With r2SCAN meta-GGA, we obtain for the (001) surface plane of Fe2Mn (Fmmm) (18.1 Å thin film) (remark: doubtful) a magnetic moment per atom of 2.10 μB/atom.

Calculations on ordered Sn0.2Si0.3Ge0.5 (Cm) with DFT-LDA yield a theoretical HOMO-LUMO energy gap ΔEHL of 0.000 eV.

Calculations on the (001) surface plane of S-Al2CuMg (3.6 Å thin film) with PW91 yield a work function Φ of 4.11 eV.

With PBE+D3(BJ), we obtain for 2H-SnS2 (P-3m1) a volume per atom of 22.4 Å³/atom.

Calculations on AlGa2N3 (Cm) with HSE06@PBE yield a theoretical largest energy gap near the Fermi level of 3.908 eV and a theoretical HOMO-LUMO energy gap ΔEHL of 3.908 eV. Measurements on AlGa2N3 (alloy, P63mc) find a band gap of 4.09 eV (film, photoluminescence peak).

Calculations on the (110) surface plane of beta-gallium oxide (C2/m) (6.0 Å thin film) with MACE-MPA-0 (machine-learned potential) (remark: doubtful: the cells may differ in a second way, such as a distortion that only some of them made, so their differences needn't come from the stated change) yield a γ_surf of 1.03 J m⁻².

With DFT (PBE), we obtain for the (0001) surface plane of hexagonal gadolinium oxide (17.9 Å thin film) an electron affinity (EA) of 2.92 eV. Measurements on Gd2O3 (Ia-3) find an electron affinity of 2.5 eV.

Calculations on a freestanding sheet of Al3BN4 with TPSS (remark: doubtful: the cell and its end members may not have kept one structure) yield an enthalpy of mixing from the two-dimensional end members BN and AlN of the same structure type of 195.3 meV per atom.

Calculations on the (11-20) surface plane of Nb3TiC2N2 (P-6m2) (7.6 Å thin film) with WC yield an electronic DOS in a window of about ±0.2 eV centered on the Fermi energy of 0.733 states/eV per atom.

Calculations on Ta2WSi6 (C222) with SevenNet-0 (machine-learned potential) yield a volume per atom of 14.3 Å³/atom.

With r2SCAN meta-GGA, we obtain for the (110) surface plane of calcium oxide (10.2 Å thin film) (remark: doubtful: it includes the strain energy of another functional's geometry) a γ_surf of 1.68 J m⁻². In the lab, CaO (Fm-3m) shows a mean surface energy of 1.31 J/m² (296 K, total surface energy, heat of solution).

With r2SCAN meta-GGA, we obtain for the (111) surface of PdTe2 (Pa-3) (7.6 Å film) a γ_surf of 0.47 J m⁻².

With DFT (PBEsol), we obtain for Li7ZnSi4 (R-3m) (far pair) an electronic DOS in a window of about ±0.4 eV centered on the Fermi energy of 0.203 states/eV per atom.

With PBE+D3(BJ), we obtain for a sheet of Sn2S3Se (C2/m) (2 layers) an ionization potential (IP) of 6.12 eV.

With MACE-MPA-0 (machine-learned potential), we obtain for the Pb(Pt) defect in PtIrMo6 (Pm-3) (1 in every 4 substituted) a substitution energy of 2.52 eV.

With DFT (PBE), we obtain for the (001) surface of B20 CoSi (P213) (6.6 Å film) a work function Φ of 4.56 eV. Experiment gives CoSi (P213) a work function of 4.87 eV (polycrystal).